* L12 CrCo₃: PBE V/N 10.9 Å³ per atom
* C2 Nb1 Ti1 in P4/mmm: r²SCAN V/N 10.7 Å³ per atom
* Cs2KBiF6 in R-3: r²SCAN V/N 21.9 Å³ per atom; vs measured: Cs2KBiF6 (Fm-3m): volume = 21.83 Å³/atom (diffraction)
* Al4 Cs1 Pt4 in I4/m: r²SCAN V/N 20.3 Å³ per atom